DFT results

## tetragonal FeAuTe₂ (I-42d, No. 122)
HSE06 hybrid DFT results
computed minimum direct band gap: 0.93 eV
computed band gap including spin-orbit coupling: 0.76 eV

## trigonal Mg₂Ti(CN₂)N₂ (P-3m1, No. 164)
r²SCAN+rVV10 results
computed minimum direct band gap: 1.77 eV

## monoclinic HgZn₂O₃ (C2/c, No. 15)
r2SCAN meta-GGA results
computed minimum direct band gap: 1.19 eV

## hexagonal Tl₂In₂Se₃ (P-62m, No. 189)
HSE06+D3 results
computed minimum direct band gap: 0.70 eV
computed band gap including spin-orbit coupling: 0.00 eV
density ρ: 7.03 g/cc
ΔE vs. competing phases: 19 meV atom⁻¹

## tetragonal Sr₇Sc₂Hf₄V₂As₂O₁₇ (I4/mmm, No. 139)
r2SCAN meta-GGA results
computed minimum direct band gap: 0.25 eV
computed band gap including spin-orbit coupling: 0.25 eV

## beta-KrF₂
HSE06 hybrid DFT results
computed minimum direct band gap: 5.04 eV

## monoclinic LiAgMgSiS₄ (Pc, No. 7)
r²SCANh results
computed minimum direct band gap: 3.99 eV
computed band gap including spin-orbit coupling: 3.99 eV
density ρ: 2.91 g/cc
ΔE vs. competing phases: 1 meV atom⁻¹

## hexagonal LiBeAl₂Sb₃ (P6₃, No. 173)
HSE06 hybrid DFT results
computed minimum direct band gap: 1.73 eV

## monoclinic Cs₅Au₅HgBi₄ (C2/m, No. 12)
HSE06 hybrid DFT results
computed minimum direct band gap: 1.38 eV
computed band gap including spin-orbit coupling: 1.03 eV

## hexagonal Lu₂CuMnO₅ (P-6m2, No. 187)
r²SCAN+U results
computed minimum direct band gap: 1.29 eV

## monoclinic Y₃InN₄ (P2/c, No. 13)
r2SCAN meta-GGA results
computed minimum direct band gap: 1.65 eV

## orthorhombic CuFeO₂ (Pna2₁, No. 33)
HSE06 hybrid DFT results
computed minimum direct band gap: 2.08 eV
density ρ: 5.25 g/cc
ΔE vs. competing phases: 100 meV atom⁻¹
experimental value: CuFeO2 (delafossite, R-3m): density = 5.52 g/cm³ (calculated from cell of artificial material, X-ray density)

## cubic Tl₂Ni₂O₇ (Fd-3m, No. 227)
r2SCAN meta-GGA results
computed minimum direct band gap: 1.07 eV
computed band gap including spin-orbit coupling: 1.01 eV

## CsCoO2 (P212121)
HSE06 hybrid DFT results
computed minimum direct band gap: 3.35 eV
density ρ: 5.14 g/cc
ΔE vs. competing phases: 31 meV atom⁻¹

## tetragonal ZnTiN₂ (P-4m2, No. 115), no spin
r2SCAN meta-GGA results
computed minimum direct band gap: 3.09 eV

## tetragonal MgAl₂S₄ (I-4, No. 82)
r²SCANh results
computed minimum direct band gap: 4.55 eV
density ρ: 2.22 g/cc
ΔE vs. competing phases: 6 meV atom⁻¹
experimental value: MgAl2S4 (Pnma): optical gap = 4.33 eV (at 13 K, by optical absorption, on a single crystal)

## beta-SrBr₂
HSE06 hybrid DFT results
computed minimum direct band gap: 5.64 eV

## La2NI3 (Cmme)
HSE06 hybrid DFT results
computed minimum direct band gap: 2.52 eV

## monoclinic Ni₅Mn₄Al₆Ge₃O₂₄ (Cm, No. 8)
r2SCAN meta-GGA results
computed minimum direct band gap: 1.77 eV

## tetragonal Cu₃NbTe₄ (P-42m, No. 111)
HSE06 hybrid DFT results
computed minimum direct band gap: 1.43 eV
computed band gap including spin-orbit coupling: 1.12 eV

## orthorhombic SiB₂O₅ (C222₁, No. 20)
HSE06 hybrid DFT results
computed minimum direct band gap: 7.91 eV

## hexagonal Si(SeO₃)₂ (P6₃mc, No. 186)
HSE06 hybrid DFT results
computed minimum direct band gap: 5.65 eV

## monoclinic MgSn₂Sb₂ (C2, No. 5)
r2SCAN meta-GGA results
computed minimum direct band gap: 0.29 eV

## SmAlSF4 (Cmcm)
r²SCAN+rVV10 results
remark: 4f levels left out
computed minimum direct band gap: 2.04 eV